Sn$_{5}$C$_{4}$O in Immm, (001) biaxial strain, ε = -3% by DFT-r2SCAN → maximum first-shell bond length around carbon 2.537 Å, strain component in the direction normal to (001) 2.223 %
TiRu$_{7}$ in Fm-3m by DFT-r2SCAN → cell parameter a 7.615 Å, theoretical density 11.36 g cm⁻³, nearest-neighbor distance averaged over all atoms 2.692 Å
Cr$_{4}$InTe$_{8}$ in F-43m, tetrahedral magnetic structure by DFT-HSE06 → net magnetization 0.00 Bohr magnetons per atom
La$_{4}$BiAs$_{2}$Te in Imma by PET-OMat-S (machine-learned potential) → volume 32.6 Å³ per atom
NiCr$_{2}$SnO$_{6}$ in R3 by DFT-r2SCAN → formation energy per atom -1.97 eV per atom
KH in Fm-3m by DFT-PBEsol → Poisson's ratio ν$_{H}$ in the Hill approximation 0.198, v$_{L}$ (polycrystal) 4.418 km s⁻¹, S-wave velocity of the polycrystalline material 2.712 km s⁻¹, Debye temperature from elastic wave velocities 318.0 K
MgZnPbMnO$_{6}$ in R3 by HLE17 → max. atomic spin moment m$_{s}$ 3.113 Bohr magnetons
Sr$_{3}$NbFe$_{2}$Se$_{9}$ in P-3m1 by DFT-HSE06 → computed E$_{gap}$ 0.00 eV
indium orthotantalate in Cmcm, (001) biaxial strain, ε = -1.6% by PET-OMAD-S (machine-learned potential) → volume 14.5 Å³ per atom [measured: unstrained InTaO4 (P2/c): volume = 11.98 Å³/atom (diffraction)]
RuCo$_{2}$Ni in Cm, (010) biaxial strain, ε = +4.5% by OFR2 → computed E$_{gap}$ 0.00 eV
Pb$_{2}$AlNbO$_{6}$ in Fm-3m by DFT-HSE06 → computed E$_{gap}$ 3.67 eV
ZrPt$_{2}$Ni in I4/mmm by PBEsol+DMFT → max. long-lived d moment (PM state) 0.173 Bohr magnetons, largest instantaneous d-shell moment m$_{inst}$ 1.013 Bohr magnetons, quasiparticle mass enhancement 1.319
La$_{4}$N$_{2}$O$_{3}$ in C2/m by SevenNet-l3i5 (machine-learned potential) → lowest optical phonon frequency at Γ (imaginary shown as negative) 57.94 cm⁻¹
V$_{5}$Ru$_{4}$Co in P4/mmm, (001) biaxial strain, ε = -0.75% by DFT-PBEsol → DOS spin polarization near E$_{F}$ -4.86 %, max. atomic spin moment m$_{s}$ 0.963 Bohr magnetons, E(ε) − E(0) 1.623 meV/atom, average of the two in-plane principal stresses (tension taken as positive) -2.455 GPa
Cr2NiSn3 in Cmmm by DFT-HSE06 (remark: doubtful; without LO-TO splitting) → highest phonon wavenumber at q = 0 (without LO–TO splitting) 288 cm⁻¹
Hf$_{6}$MoCu in Pmmm by MACE-MPA-0 (machine-learned potential) → bulk elastic modulus 120 GPa